Task: estimate the GW (G0W0 from LDA) result for W2S3Te (P3m1).
Answer: theoretical Eg^dir 1.530 eV

Task: estimate the rev-vdW-DF2 result for SnHfO4 (P-421m) (+1.5% uniaxial strain along [110]).
Answer: theoretical Eg^dir 2.518 eV

Task: estimate the HSE06@PBE result for rhombohedral In2 O6 Pb1 Zr1 (R32) (under 1.5 GPa pressure).
Answer: theoretical Eg^dir 3.494 eV

Task: estimate the HSE06 result for orthorhombic ordered Cd0.5Hg0.5S (Pmn21).
Answer: theoretical Eg^dir 1.179 eV

Q: What does HSE06 give for a two-dimensional (2D) nanosheet of ordered AlSe0.5S0.5 (in the Ga2SeS lattice)?
A: The theoretical Eg^dir is 3.489 eV.

Task: estimate the PBE0@PBE result for perovskite BaZrS3 (Pnma) (+3% biaxial strain in the (010) plane).
Answer: theoretical Eg^dir 2.704 eV
Experiment gives unstrained BaZrS3 (Pnma) a band gap of 1.78 eV (powder, diffuse reflectance).

Task: estimate the GW (G0W0 from PBE) result for Janus SnSSe (P3m1) (-1.2% biaxial strain in the (0001) plane).
Answer: theoretical Eg^dir 1.978 eV

Task: estimate the GW (G0W0 from PBE) result for monoclinic yttrium niobate (P2/c) (biaxial ε∥ = +2%, (010) plane).
Answer: theoretical Eg^dir 5.396 eV
Experiment gives unstrained YNbO4 (monoclinic fergusonite, C2/c) a band gap of 4.55 eV (powder, UV-vis diffuse reflectance).